Measurements on GeO2 (P42/mnm) find a band gap of 4.6 eV (rutile, single crystal, spectroscopic ellipsometry). HSE06@PBE gives rutile GeO2 (P42/mnm) a calculated smallest direct gap of 3.409 eV.
PBE0 gives hexagonal ordered Si0.5Ge0.5 (P-6m2) (+3.6% (0001) biaxial strain) (remark: doubtful: the step to a band edge, which was taken from another method's bands, may not hold here) a calculated smallest direct gap of 1.174 eV.
Experiment gives unstrained SrCl2 (Fm-3m) a band gap of 7.5 eV. DFT (LDA) gives fluorite-type SrCl2 (Fm-3m) (-1% biaxial strain in the (110) plane) a calculated smallest direct gap of 5.091 eV.
DFT (r2SCAN) predicts that BeHgS2 (P-4m2) has a calculated smallest direct gap of 1.566 eV.
GW (G0W0@PBE) gives half-Heusler TiCoSb a calculated smallest direct gap of 2.078 eV.
When unstrained SrTe (Fm-3m) is measured, the smallest direct gap is 3.6 eV (optical spectroscopy). GW (G0W0@PBE) gives SrTe (Fm-3m) (on the lattice of BaTe) a calculated smallest direct gap of 3.452 eV.
DFT-PBEsol gives α-GeTe (R3m) (+1.2% (0001) biaxial strain) a calculated smallest direct gap of 0.449 eV.
DFT-PBEsol predicts that trigonal PbAs2O6 (P-31m) (lattice fixed to that of PbSb2O6) has a calculated smallest direct gap of 1.182 eV.